Simulation summary

1. MgSc2SiO6 in R-3: r²SCAN volume 9.8 Å³/atom
2. Ba3Au2Zn2P4 in P-3m1, 6 GPa: r²SCAN volume 22.5 Å³/atom
3. CsLuCdTe3 in Cmcm: MACE-MPA-0 (machine-learned potential) volume 37.9 Å³/atom; vs expt.: volume = 36.40 Å³/atom (293 K, diffraction)
4. MoGaO4 in Cmmm: MACE-MPA-0 (machine-learned potential) (remark: doubtful: it relaxed to a cell whose proportions differ from the given one's by over 8%) volume 11.1 Å³/atom
5. PtAu2Cu4 in Cmmm: r²SCAN volume 14.2 Å³/atom
6. silver aluminum disulfide in P-4m2: PBEsol volume 20.7 Å³/atom; vs expt.: AgAlS2 (P3m1): volume = 18.14 Å³/atom (diffraction)
7. ScCoBC in Pm, Pm site ordering, fraction of unlike pairs = 100%: MACE-MPA-0 (machine-learned potential) volume 10.9 Å³/atom
8. W2TaSe4Te2 in P3m1: rVV10 volume 24.1 Å³/atom